- Ti35Al14C21P (R3), nonmagnetic calculation: r2SCAN volume 13.2 Å³ per atom
- Zn2SnSiP4 (I-4): HSE06 net magnetic moment 0.00 μB per atom
- Ba2Pd2Ge (Fdd2): r²SCAN+rVV10 shear modulus 20 GPa, Young's modulus 53 GPa
- Pd2AgGa (P4/mmm), (102) surface: r2SCAN work function 4.74 eV
- LaCuSi (P6_3/mmc): r2SCAN volume 21.5 Å³ per atom [lab value: volume = 21.41 Å³/atom (diffraction)]
- Na2HgSiTe4 (I-42m): r²SCAN+rVV10 density 5.56 g/cm³, energy above competing phases 28 meV/atom, cohesive energy 2.73 eV/atom
- Fe64SnSi63 (Pm-3m): PBEsol formation energy -0.59 eV per atom
- TlPbCuAs2S5 (P-1): r²SCAN+rVV10 formation energy -0.37 eV per atom
- mitrofanovite Pt3Te4: vdW-DF-cx calculated band gap 0.00 eV [lab value: band gap = 0 eV (trigonal layered mitrofanovite, metallic, no gap)]
- La2O2Se (P-3m1): r2SCAN volume 20.8 Å³ per atom [lab value: volume = 20.44 Å³/atom (diffraction)]
- L12 Cu3Ag (Pm-3m): r2SCAN shear modulus 47 GPa, Young's modulus 128 GPa
- ZnGa3ON3 (P1), (1-20) surface: r2SCAN surface energy 1.54 J/m²
- PbMg(BO3)2 (R-3): r²SCAN+rVV10 bulk modulus 143 GPa
- PaMnSi2 (Pnma): r²SCAN+rVV10 formation energy -0.55 eV per atom
- Cs2HgTe (Fm-3m), (210) surface: r²SCAN+rVV10 (remark: perhaps lowered by a distortion) surface energy 0.31 J/m²
- Rb2MnO4 (Pnma), (010) surface: r2SCAN work function 4.42 eV